DFT results

MACE-MPA-0 (machine-learned potential) predicts that CaGe in Cmcm (+1.5% biaxial strain in the (001) plane) has a volume of 25.5 Å³/atom. DFT-HSE06 gives Lu₃ScB₈ in P6/mmm a volume of 10.9 Å³/atom. rVV10 predicts that HfSSe in P3m1 (-2.4% (0001) biaxial strain) has a volume of 23.4 Å³/atom. DFT-r2SCAN gives BaSr2Zn3O6 in C2 (at 6 GPa) a volume of 14.8 Å³/atom. DFT-r2SCAN predicts that HfPt₂ in Fmmm has a volume of 17.2 Å³/atom. HSE12s gives AuZn₃ in P6₃/mmc a volume of 15.4 Å³/atom. Experimentally, AuZn3 (Pm-3n) has a volume of 15.43 Å³/atom (diffraction). DFT (LDA) predicts that Na₂TeI₆ in P3̄1m has a volume of 36.0 Å³/atom. DFT (LDA) gives HfPtNiZn in F-43m (+1% biaxial strain in the (111) plane) a volume of 14.6 Å³/atom. mBEEF predicts that TaAlW₆ in P4/mmm has a volume of 15.5 Å³/atom. DFT-PBEsol predicts that RhCuAl₂ in Fm3̄m has a volume of 13.1 Å³/atom. DFT-HSE06 gives HfSn₂O₆ in P3̄1m ([0001] axis strained uniaxially by -1.2%) a volume of 12.0 Å³/atom. DFT (LDA) predicts that ordered Cd₀.₇₅Hg₀.₂₅Se in I4̄2m has a volume of 27.7 Å³/atom. SCAN predicts that Hf₄N in Pm3̄m has a volume of 17.6 Å³/atom. PET-OMAD-S (machine-learned potential) gives diamond cubic Si in Fd-3m a volume of 20.1 Å³/atom. In experiments on it, the volume is 20.02 Å³/atom (diffraction). r2SCAN+rVV10 predicts that ordered MoOBr₀.₅Cl₃.₅ in P1 has a volume of 23.4 Å³/atom. PET-OMat-S (machine-learned potential) gives ScTiW in Imma a volume of 19.2 Å³/atom. PET-OMAD-S (machine-learned potential) predicts that scheelite-type LuVO₄ in I4₁/a has a volume of 11.3 Å³/atom. Experiment gives LuVO4 (I41/amd) a volume of 12.80 Å³/atom (298 K, diffraction). SevenNet-0+D3(BJ) (machine-learned potential) predicts that Ba₄Y₃BiO₁₀ in P1 has a volume of 20.7 Å³/atom. DFT-r2SCAN predicts that ordered CdS₀.₅Te₀.₅ in R3m has a volume of 30.1 Å³/atom. MS-PBEl predicts that MoN in P6₃/mmc (-1.2% (112̄0) biaxial strain) has a volume of 9.9 Å³/atom. Measurements on unstrained MoN (P63mc) find a volume of 10.01 Å³/atom (diffraction). r2SCAN+D3(BJ) gives C₂H₃AgClN in P2₁/m (pressurized to 1.5 GPa) a volume of 12.2 Å³/atom. r2SCAN+D3(BJ) predicts that KNaLiVSe4 in I-4 has a volume of 26.5 Å³/atom. rVV10 gives CaRu2GeAs in I4mm a volume of 18.9 Å³/atom. DFT-HSE06 gives KBa₂InBr₆ in R3 a volume of 43.5 Å³/atom.